With DFT-HSE06, we obtain for TiNF (F-43m) a theoretical minimum direct energy gap of 3.758 eV.
Calculations on SiGe5 (I-4m2) (under an applied pressure of 3 GPa) with HSE06@PBE yield a theoretical minimum direct energy gap of 0.942 eV.
Calculations on ordered PbS0.5Se0.5 (R-3m) (+4.5% (0001) biaxial strain, out-of-plane dimension fixed) with DFT-HSE06 yield a theoretical minimum direct energy gap of 1.011 eV. In the lab, unstrained PbS0.5Se0.5 (alloy, Fm-3m) shows a band gap of 0.33 eV (300 K).
Calculations on alpha-Zn3P2 (P42/nmc) with DFT (LDA) yield a theoretical minimum direct energy gap of 0.305 eV. Experiment gives it a band gap of 1.5 eV.
Calculations on erniggliite (Tl2As2SnS6) with DFT-r2SCAN yield a theoretical minimum direct energy gap of 1.389 eV. When it is measured, the optical gap is 1.68 eV (at an unstated temperature, by diffuse reflectance).
Calculations on ordered Ba0.5Sr0.5ZrO3 (P4/mmm) with HSE06@PBE yield a theoretical minimum direct energy gap of 5.427 eV.
Calculations on orthorhombic tridymite (SiO2) (C2221) (+1.5% biaxial strain in the (001) plane) with HSE06@PBE yield a theoretical minimum direct energy gap of 7.358 eV. In the lab, unstrained SiO2 (P42/mnm) shows an optical gap of 8.75 eV (single crystal, 290 K, optical absorption threshold).
Calculations on GaAl2As3 (I-4m2) with HSE06@PBE yield a theoretical minimum direct energy gap of 2.016 eV.
Calculations on a sheet of Zr2S3Se (+0.8% biaxial strain in its plane) with LDA+SOC yield a theoretical minimum direct energy gap of 0.934 eV.
Calculations on WMo3S8 (P-6m2) (+0.5% biaxial strain in the (0001) plane) with PBE0@PBE yield a theoretical minimum direct energy gap of 2.876 eV.
Calculations on SnC (P63mc) (+1.5% uniaxial deformation along [1-100]) with GLLB-SC yield a theoretical minimum direct energy gap of 1.234 eV.
Calculations on HAlO2 (Cmc21) (-0.8% biaxial strain in the (010) plane) with PBE+D3(BJ) yield a theoretical minimum direct energy gap of 5.504 eV.